Calculated properties

inverse Heusler Mn$_2$CoSb(110) surface, 8.3 Å slab by HSE06 (remark: doubtful) → E$_{vac}$ − E$_F$ 4.39 eV
Au$_3$Ag$_2$Sn$_2$(100) surface (C2/m), 9.9 Å slab by TASK → E$_{vac}$ − E$_F$ 4.04 eV
RuNiSi, (001) film, about 10 Å thick (on the ordered crystal's own axes), with Ir for the outermost Ni by LDA → E$_{vac}$ − E$_F$ 5.16 eV
Ir$_2$ZnAl(110) surface (Fm$\bar{3}$m), 10.6 Å slab by HSE06 → E$_{vac}$ − E$_F$ 4.86 eV
MgLaZn2In (I-4m2), (100) surface, 6.6 Å film by r²SCAN+D4+SOC → E$_{vac}$ − E$_F$ 3.67 eV
MnCoSe2 (P-4m2), sheet, 4 layers by LDA (remark: doubtful) → E$_{vac}$ − E$_F$ 4.64 eV
Hf5Ga (Cmmm), (010) surface, 19.6 Å film by LDA → E$_{vac}$ − E$_F$ 4.40 eV
nickel monoaluminide(11$\bar{2}$0) surface (P3m1), 6.8 Å slab by r2SCAN → E$_{vac}$ − E$_F$ 4.41 eV; vs experiment: NiAl (CsCl structure (B2), Pm-3m): work function = 4.81 eV ((110) face, photoemission low-energy cutoff)
BaCaF2 (R-3m), (10-10) surface, 3.8 Å film by SOGGA → E$_{vac}$ − E$_F$ 2.48 eV
SrMgTiPt$_2$(100) surface (I$\bar{4}$m2), 8.5 Å slab by r²SCAN+SOC → E$_{vac}$ − E$_F$ 3.32 eV
ScCu$_4$P$_2$(11$\bar{2}$0) surface (R$\bar{3}$m), 7.8 Å slab by LDA (remark: doubtful) → E$_{vac}$ − E$_F$ 4.42 eV
LaIrGe$_2$, (001) slab, ≈9 Å thick, Ir → Pt substitution at the outermost Ir sites by optB86b-vdW → E$_{vac}$ − E$_F$ 4.09 eV
Y$_2$Pt$_6$Al, (001) slab, film thickness ~12 Å, plane indexed on the ordered lattice by AM05 → E$_{vac}$ − E$_F$ 4.50 eV
MnFe$_2$Ga(110) surface (Fm$\bar{3}$m), 6.0 Å slab by r2SCAN (remark: not the ground state; doubtful) → E$_{vac}$ − E$_F$ 4.72 eV
Ti$_3$Co$_2$Cu(10$\bar{1}$0) surface (P$\bar{3}$m1), 3.6 Å slab by BEEF-vdW → E$_{vac}$ − E$_F$ 3.77 eV
BaMn$_2$Ge$_2$(100) surface (I4/mmm), 8.1 Å slab by SOGGA → E$_{vac}$ − E$_F$ 3.39 eV